Computed values

Cl3Cs2I3Th [R3m]
functional: r²SCAN
volume: 44.3 Å³ per atom

FeCoNiSi [F-43m]
functional: r²SCAN
volume: 11.0 Å³ per atom

beta-LiPb [Pm-3m]
functional: r²SCAN
volume: 22.2 Å³ per atom
observed: volume 21.84 Å³/atom (diffraction)

BaHInPb [P3m1]
functional: r²SCAN
volume: 27.7 Å³ per atom